Calculated properties

orthorhombic cadmium silicon diphosphide in Pca2_1
functional: hybrid DFT (HSE06)
calculated smallest direct band-gap energy E_g,dir: 2.21 eV
calculated E_gap with SO coupling: 2.20 eV
experiment: CdSiP2 (chalcopyrite, I-42d): smallest direct gap 2.65 eV (293 K, thermoreflectance), band gap 2.2 eV (298 K)

calcium ferrite-type CaAl2O4
functional: hybrid DFT (HSE06)
calculated smallest direct band-gap energy E_g,dir: 6.76 eV

NiS2O7 in P21/c
functional: r2SCAN+U
calculated smallest direct band-gap energy E_g,dir: 4.46 eV

ScAlN2 in P63mc
functional: hybrid DFT (HSE06)
calculated smallest direct band-gap energy E_g,dir: 4.60 eV

rhombohedral strontium orthovanadate in R-3m
functional: HSEsol
calculated smallest direct band-gap energy E_g,dir: 5.61 eV
calculated E_gap with SO coupling: 5.41 eV
calculated density: 4.62 g cm⁻³
energy relative to competing phases: -79 meV atom⁻¹
experiment: optical gap 3.85 eV (rhombohedral, fundamental absorption boundary, optical absorption)

orthorhombic Na2O3Ti in Cmc2_1
functional: DFT (r2SCAN)
calculated smallest direct band-gap energy E_g,dir: 4.65 eV

B-tantalum(V) oxide
functional: hybrid DFT (HSE06)
calculated smallest direct band-gap energy E_g,dir: 4.92 eV
calculated E_gap with SO coupling: 4.70 eV
calculated density: 8.73 g cm⁻³
energy relative to competing phases: 9 meV atom⁻¹
experiment: Ta2O5 (Amm2): band gap 4.0 eV (powder, diffuse reflectance); Ta2O5 (phase not stated): band gap 4.2 eV (300 K), density 8.2 g/cm³ (given as specific gravity)

cubic Cd4Se15Zn12 in I-43m
functional: hybrid DFT (HSE06)
calculated smallest direct band-gap energy E_g,dir: 2.75 eV

monoclinic Ac3AsNSb in P2_1/c
functional: hybrid DFT (HSE06)
calculated smallest direct band-gap energy E_g,dir: 0.76 eV

rhombohedral O3RbSb in R-3
functional: hybrid DFT (HSE06)
calculated smallest direct band-gap energy E_g,dir: 4.80 eV

rhombohedral STe4Zn5 in R3m
functional: HSEsol
calculated smallest direct band-gap energy E_g,dir: 1.39 eV
calculated E_gap with SO coupling: 1.09 eV
calculated density: 5.51 g cm⁻³
energy relative to competing phases: 47 meV atom⁻¹

orthorhombic AcInO3 in Pnma
functional: hybrid DFT (HSE06)
calculated smallest direct band-gap energy E_g,dir: 3.92 eV

rhombohedral BaO7ReTa in R-3
functional: DFT (r2SCAN)
calculated smallest direct band-gap energy E_g,dir: 4.08 eV

tetragonal Ga2O6Sr4Te in I4/mmm
functional: hybrid DFT (HSE06)
calculated smallest direct band-gap energy E_g,dir: 1.18 eV
calculated E_gap with SO coupling: 0.86 eV

monoclinic O6TiV2 in Cm
functional: r2SCAN+U
calculated smallest direct band-gap energy E_g,dir: 1.20 eV

tetragonal CuGeLiMgS4 in I-4
functional: HSE06+D3
calculated smallest direct band-gap energy E_g,dir: 2.98 eV
calculated E_gap with SO coupling: 2.97 eV
calculated density: 3.22 g cm⁻³
energy relative to competing phases: 16 meV atom⁻¹

monoclinic N4O12Sn in P2_1/c
functional: hybrid DFT (HSE06)
calculated smallest direct band-gap energy E_g,dir: 5.88 eV
calculated E_gap with SO coupling: 5.88 eV

orthorhombic Al3N4Sc in Pmn2_1
functional: hybrid DFT (HSE06)
calculated smallest direct band-gap energy E_g,dir: 5.06 eV
calculated density: 3.36 g cm⁻³
energy relative to competing phases: 111 meV atom⁻¹

KSbO3-type potassium bismuthate
functional: hybrid DFT (HSE06)
calculated smallest direct band-gap energy E_g,dir: 2.12 eV
calculated E_gap with SO coupling: 2.10 eV
experiment: KBiO3 (phase not stated): band gap 2.04 eV

orthorhombic Dy2SSe2 in Immm
functional: hybrid DFT (HSE06)
remark: 4f levels left out
calculated smallest direct band-gap energy E_g,dir: 2.29 eV
calculated E_gap with SO coupling: 1.66 eV

Ba12TiO8(O2)6 in P-4
functional: hybrid DFT (HSE06)
calculated smallest direct band-gap energy E_g,dir: 3.21 eV
calculated E_gap with SO coupling: 3.18 eV

tetragonal cuprous aluminum chloride in P-42c
functional: hybrid DFT (HSE06)
calculated smallest direct band-gap energy E_g,dir: 4.53 eV
calculated density: 2.41 g cm⁻³
energy relative to competing phases: -37 meV atom⁻¹
experiment: optical gap 4.39 eV (powder, diffuse reflectance)

KSrCaYTe4 in R3m
functional: hybrid DFT (HSE06)
calculated smallest direct band-gap energy E_g,dir: 1.19 eV
calculated E_gap with SO coupling: 0.55 eV

Al7GeV7BO28 in P1
functional: hybrid DFT (HSE06)
calculated smallest direct band-gap energy E_g,dir: 2.81 eV
calculated density: 3.64 g cm⁻³
energy relative to competing phases: 81 meV atom⁻¹

Li6Zr2O7 in C2/c
functional: hybrid DFT (HSE06)
calculated smallest direct band-gap energy E_g,dir: 5.75 eV
calculated E_gap with SO coupling: 5.70 eV

rhombohedral thulium(III) formate in R3m
functional: hybrid DFT (HSE06)
remark: 4f levels left out
calculated smallest direct band-gap energy E_g,dir: 5.77 eV

AlSiS3 in C2/m
functional: hybrid DFT (HSE06)
calculated smallest direct band-gap energy E_g,dir: 3.66 eV

trigonal La2O12Te3 in P-3m1
functional: hybrid DFT (HSE06)
calculated smallest direct band-gap energy E_g,dir: 4.18 eV

monoclinic SrB5C2N2H3 in Cm
functional: hybrid DFT (HSE06)
calculated smallest direct band-gap energy E_g,dir: 3.24 eV
calculated E_gap with SO coupling: 3.06 eV
calculated density: 2.65 g cm⁻³
energy relative to competing phases: 44 meV atom⁻¹

Ba5Zn2(BO3)4F2 in C2/c
functional: hybrid DFT (HSE06)
calculated smallest direct band-gap energy E_g,dir: 5.55 eV
calculated E_gap with SO coupling: 5.49 eV

LuHf2Pt3Sn2Bi in C2221
functional: DFT (r2SCAN)
calculated smallest direct band-gap energy E_g,dir: 0.89 eV

ScInSe3 in R3m
functional: hybrid DFT (HSE06)
calculated smallest direct band-gap energy E_g,dir: 2.67 eV